Benchmark for C6H4Cl (P-1)

Volume
- measured: 10.75 Å³/atom (125 K, diffraction)
- calculated, a learned potential, on a structure that the potential relaxed and DFT didn't, by a learned potential, on a structure that it relaxed and DFT didn't: 10.58 Å³/atom